First-principles data

When rhombohedral CdInAsS in R3m, #160 is calculated with PET-OMAD-S (machine-learned potential) (remark: without LO-TO splitting), the highest zone-center phonon is 268 cm-1.

When orthorhombic CuSbS in Pmn2$_1$, #31 is calculated with DFT-PBEsol, the density of states within about 0.2 eV of the Fermi level is 0.345 states/eV per atom, the shear modulus (Hill average) is 24.28 GPa, the Young's modulus (Hill average) is 66.58 GPa, the Poisson's ratio (Hill average) is 0.371, the longitudinal speed of sound in a polycrystal is 4.322 km/s and the transverse speed of sound in a polycrystal is 1.956 km/s.

We ran DFT-PBEsol on rhombohedral Ti$_6$CSb in R$\bar{3}$, #148 and found that its elastic constant C33 is 238.0 GPa, its elastic constant C44 is 69.39 GPa, its Poisson's ratio (Hill average) is 0.264, its longitudinal speed of sound in a polycrystal is 6.458 km/s, its transverse speed of sound in a polycrystal is 3.657 km/s and its elastic Debye temperature is 482.4 K.

When paramontroseite VO$_2$ in Pnma, #62 (+2% (001) biaxial strain) is calculated with DFT-PBEsol, the magnetic moment is 0.33 μB/atom.

We ran PBE0-1/3 on orthorhombic MnTe in Cmc2$_1$, #36 and found that its volume is 32.7 Å³/atom. As measured, MnTe (P63/mmc) has a volume of 25.25 Å³/atom (diffraction).

We ran PET-MAD-S 1.6+D3(BJ) (machine-learned potential) on HgZnSi2P4 in I-4 and found that its shear modulus (Hill average) is 47.47 GPa, its Young's modulus (Hill average) is 119.9 GPa, its elastic constant C11 is 127.4 GPa, its elastic constant C12 is 63.11 GPa, its elastic constant C13 is 64.06 GPa and its elastic constant C33 is 122.2 GPa.

We ran HISS on monoclinic GaBr$_2$I in C2/m, #12 and found that its calculated smallest direct gap is 2.782 eV.

We ran DFT-HSE06 on cubic HfRuAl$_2$ in F$\bar{4}$3m, #216 (lattice fixed to that of TiRuAl$_2$) and found that its calculated smallest direct gap is 0.748 eV.

We ran DFT-HSE06 on rhombohedral MgCdZn$_5$S$_7$ in R3m, #160 (remark: without LO-TO splitting) and found that its highest zone-center phonon is 405 cm-1.

We ran DFT-PBEsol on Ca2CoO3 in P-3m1 and found that its transverse speed of sound in a polycrystal is 3.245 km/s and its elastic Debye temperature is 477.8 K.

When stannite-type Cu$_2$HgGeTe$_4$ is calculated with PET-OMAD-S (machine-learned potential), the elastic constant C44 is 24.84 GPa, the Poisson's ratio (Hill average) is 0.342, the longitudinal speed of sound in a polycrystal is 3.357 km/s, the transverse speed of sound in a polycrystal is 1.644 km/s and the elastic Debye temperature is 180.7 K.

When Sr2MgSb2 in Cmc21 is calculated with DFT-r2SCAN, the volume is 34.3 Å³/atom.

When rhombohedral In$_3$Al$_2$P$_2$Sb$_3$ in R3m, #160 is calculated with PBEsol0, the volume is 28.0 Å³/atom.

We ran GAM on trigonal SrZrPt$_2$Zn$_2$ in P$\bar{3}$m1, #164 and found that its formation energy is -0.41 eV/atom.

We ran MS0 on orthorhombic NbCoMo$_4$ in Cmm2, #35 and found that its density of states within about 0.2 eV of the Fermi level is 0.679 states/eV per atom.

When Au3Cu in Pm-3m is calculated with PET-MAD-S 1.6 (machine-learned potential), the lowest optical phonon at the zone centre (negative if imaginary) is 79.65 cm⁻¹.

We ran r²SCAN+SOC on monoclinic Sc$_4$PAsBi$_2$ in P2/m, #10 (under +1.8% shear between [010] and [001]) and found that its density of states within about 0.2 eV of the Fermi level is 0.250 states/eV per atom, its energy relative to the unstrained cell is 1.126 meV/atom and its shear stress is 0.866 GPa.

When hexagonal BaMgOS in P6$_3$mc, #186 (lattice fixed to that of BaCdOS) is calculated with r²SCAN+D3(BJ)-ATM, the lowest optical phonon at the zone centre (negative if imaginary) is 47.25 cm⁻¹, the mean electronic relative permittivity is 3.736, the long-wavelength refractive index (mean over directions) is 1.933 and the birefringence (extraordinary less ordinary index) is -0.084.

We ran DFT-HSE06 on rocksaline MgMoN$_2$ (uniaxially strained by -1% along [0001]) and found that its volume is 9.4 Å³/atom. Experiment gives unstrained MgMoN2 (P63/mmc) a volume of 9.68 Å³/atom (298 K, diffraction).

When rhombohedral Ge$_4$C in R3m, #160 (+3% (0001) biaxial strain) is calculated with PET-OMat-S (machine-learned potential) (remark: without LO-TO splitting), the highest zone-center phonon is 598 cm-1.

When hexagonal NiLuZn in P$\bar{6}$2m, #189 is calculated with HISS, the density of states within about 0.2 eV of the Fermi level is 0.582 states/eV per atom.

When monoclinic Li$_3$Tl$_2$Br$_5$ in C2/m, #12 is calculated with DFT-r2SCAN (remark: without LO-TO splitting), the highest zone-center phonon is 345 cm-1.

When triclinic H$_2$InI$_2$Br$_3$ in P1, #1 is calculated with r²SCAN+D4, the formation energy is -0.64 eV/atom.

We ran DFT-PBEsol on hexagonal Mg$_5$Li in P$\bar{6}$2m, #189 and found that its resistivity times mean free path, ρλ (along c) is 11.25 10⁻¹⁶ Ω m².